Calculated properties

As measured, Ag3AsO4 (P-43n) has an optical gap of 1.55 eV (from a Tauc plot for direct transitions, at an unstated temperature, by diffuse reflectance, on a powder). According to HSE12s, Ag₃AsO₄ (R3c) has a calculated band gap of 1.7 eV.
At the rVV10 level, a Sr atom occupying a Ca lattice site (SrCa) in Ca₂Bi₂Se₅ (P3̄m1) (1 in 8) shows a substitution energy of 0.0 eV.
According to HISS, Ge₂SbS₃ (P1̄) has a density of states within about 0.4 eV of the Fermi level of 0.160 states/eV per atom.
According to r²SCAN, ordered Mg₀.₂Zn₀.₈Pt (110) (P4/mmm) (8.1 Å film) has a mean distance to the nearest neighbour of 2.616 Å, a distance between the film's outermost nuclei of 6.486 Å and a shortest distance between two atoms of 2.536 Å.
According to MACE-MPA-0 (machine-learned potential), a Mn atom occupying a Si lattice site (MnSi) in wurtzite-stannite Cu₂HgSiS₄ (1 in 4) has a substitution energy of 0.7 eV.
At the r²SCAN level, a neutral Sb vacancy (VSb) (site 3 of 3) in GaAl₅As₃Sb₃ (Cm) (24-atom cell, from the pure elements) (remark: doubtful) shows a formation energy of 3.6 eV.
At the PBEsol level, a Cr atom occupying a Bi lattice site (CrBi) in Bi₂O₂Se (I4/mmm) (1 in 10) (remark: doubtful: the result may have an error that comes from the set-up or the analysis) shows a largest spin moment on one atom of 2.437 μB.
At the PET-OMat-S (machine-learned potential) level, a neutral Ni vacancy (next to 4 Al, 5 Co and 3 Ni) in Co2Ni3Al2 (C2/m) (28-atom cell, from the pure elements) shows a formation energy of 1.7 eV.
According to PBEsol, MgZrO₃ (0001) (R3̄) (9.4 Å film) has an ionization potential of 5.7 eV.
According to LDA, neutral antisite Se on the Sb sublattice (SeSb) (6-fold site) in a sheet of BiSb₂GaSe₆ (20-atom cell, from the pure elements) (remark: doubtful: it includes the strain energy of another functional's geometry) has a formation energy of 1.2 eV.
At the HSE06+D3 level, an isolated sheet of BiSe₂ (C2/m) (2 layers) shows a calculated band gap of 1.6 eV.
At the r2SCAN+D3(BJ)-ATM level, the (11-20) surface of AgZnGa (P3m1) (8.8 Å film) shows a surface energy of 0.9 J/m2.
According to N12-SX, Cs₂CrF₆ (110) (Fm3̄m) (12.6 Å film) has an electron affinity of 5.4 eV.
According to r²SCAN, Ir substituting for Pt (site 2 of 2) in Ti2MnFePt2Ga2 (P-4m2) (1 in 8) has a substitution energy of -0.2 eV.
In experiments on Cs2NaFeCl6 (Fm-3m), the volume is 27.64 Å³/atom (300 K, diffraction). According to PBEsol, Cs₂NaFeCl₆ double perovskite has a volume of 27 Å³/atom.
According to PET-OMat-S (machine-learned potential), the (10-11) surface of HfCo6Si6 (P6/mmm) (3.7 Å film) has a surface energy of 1.8 J/m2.